DFT results

DFT-PBEsol run on Zn5S2Te3(11-20) surface [R3m, No. 160], t_film = 4.1 Å finished: ionization energy = 5.65 eV
HSE06@PBE run on Si3Ge [Imm2], (010) surface, 6.4 Å film, hydrogen-capped finished: theoretical smallest direct gap = 1.765 eV
PBE+D3(BJ) run on Ga2Al4As2PSb3 [Pm] finished: energy of formation = -0.20 eV/atom
DFT-PBEsol run on GeSi5C5Sn [Cm, No. 8], neutral Vac_Si defect (site 4 of 5), 36 atoms per supercell finished: density of states within about 0.4 eV of the Fermi level = 0.039 states/eV per atom
HSE06@PBE run on orthorhombic GeS [Pnma], sheet, 1 layer finished: ionization energy = 5.31 eV; vs observed: GeS (orthorhombic layered, Pnma): ionisation energy = 5.74 eV (XPS)
DFT-PBEsol run on MnCoPdNi [Pmm2, No. 25] finished: volume = 12.2 Å³/atom
PBE+D3 run on SnSi3C4 [P3m1], (11-20) surface, 8.1 Å film finished: theoretical smallest direct gap = 0.332 eV
HSE06@PBE run on Ga3AlN4 [P-43m, No. 215], neutral Vac_Al defect, 32 atoms per supercell finished: theoretical widest gap near the Fermi level = 1.469 eV, theoretical gap between filled and empty levels = 0.917 eV, net spin moment of the cell = 3 μB, largest spin moment on one atom = 0.228 μB; vs observed: Ga3AlN4 (alloy, P63mc): band gap = 3.95 eV (film, 106 nm, 300 K, spectroscopic ellipsometry)
SevenNet-l3i5 (machine-learned potential) run on Cd5SSe4(11-20) surface [R3m, No. 160], t_film = 4.3 Å finished: surface energy = 0.22 J/m2
r2SCAN+D3(BJ) run on NaBiTi2O6 [R3], neutral Bi vacancy, 40-atom cell finished: net spin moment of the cell = 1 μB, largest spin moment on one atom = 0.198 μB
DFT-PBEsol run on PdSeS [P21/c, No. 14] finished: energy of formation = -0.29 eV/atom
DFT-PBEsol run on fcc cobalt(110) surface, t_film = 6.1 Å finished: surface energy = 2.88 J/m2; vs observed: Co (Fm-3m): mean surface energy = 2.282 J/m² (high temperature, near melting point)